Cs2LiAsO4 (Cmc21): calculated and measured properties

### Volume
| source | value | notes |
|---|---|---|
| measured | 18.69 Å³/atom | diffraction |
| r2SCAN | 18.79 Å³/atom | calculated |
| r2SCAN+rVV10 | 18.26 Å³/atom | calculated |
| PBE | 19.76 Å³/atom | calculated |
| HSE06 | 19.15 Å³/atom | calculated |